First-principles data

Compound	Symmetry	Case	Functional	Result	expt.
BiCd2O2(AsO4)	Cmc21	(010) surface	band alignment in G0W0 (on r²SCAN's bands)	G₀W₀ ionisation potential (IP) 7.75 eV; E_vac − E_CBM (G_0W_0) 3.93 eV; G0W0 valence band offset (hole barrier) from GaAs at the most stable surface 2.01 eV; minimum carrier injection barrier from GaAs in G0W0 0.24 eV; G₀W₀ CBO vs. GaAs at the lowest-energy facet 0.24 eV	-
V₄GaC₃	P6₃/mmc, #194	F in an interstitial position	r²SCAN	binding energy for single-F insertion 1.33 eV; V(host + one F atom) − V(host) 7.6 Å3; Δμ_tot of the cell upon incorporation of a single F atom 0.00 Bohr magnetons	-
Pr₂ScSi₂(0 0 1) surface	P4/mbm, #127	-	r²SCAN	surface energy γ 1.41 J/m^2	-
Ti₄Mo₂Si₅(0 3 1) surface	Ibam, #72	-	r²SCAN	surface energy γ 2.24 J/m^2	-
CuSb₃	R3̄m, #166	-	r²SCAN+rVV10	G 31 GPa; Young's modulus E 81 GPa	-
ZnCN₂	I4̄2d, #122	-	r²SCAN+rVV10	heat of formation -0.17 eV atom⁻¹	-
PdAsSe	P2₁3, #198	neutral Se monovacancy	r²SCAN	vacancy-induced change in total magnetic moment 0.00 Bohr magnetons	-
Cd₄GeSe₆	Cc, #9	-	G0W0 with spin-orbit coupling	theoretical E_gap 1.87 eV	band gap 1.77 eV (single crystal, direct, photocurrent quantum yield spectra)
Ca₂ZrO₄	Pbam, #55	substitutional Y impurity at the Ca site	the study of a defect (r²SCAN, against HSE06's band edges, with one trapped carrier's self-interaction removed)	mid-gap defect formation energy in the most favourable chemical-potential limit -1.57 eV	-
Ca₃Fe₂TiO₈	P2₁, #4	-	r²SCAN+U	maximum magnetic moment on an individual atom 3.96 Bohr magnetons; saturation magnetization 0.00 T; energy by which FM order is favored over the best competing order -103 meV per magnetic atom	-
Hf₄Re₃Al	Pmmm, #47	-	r²SCAN	bulk modulus K 186 GPa	-
CeScSi-type TbTiGe	-	-	r²SCAN	cell volume per atom 21.2 Å^3/atom	TbTiGe (P4/nmm): volume 21.07 Å³/atom (diffraction)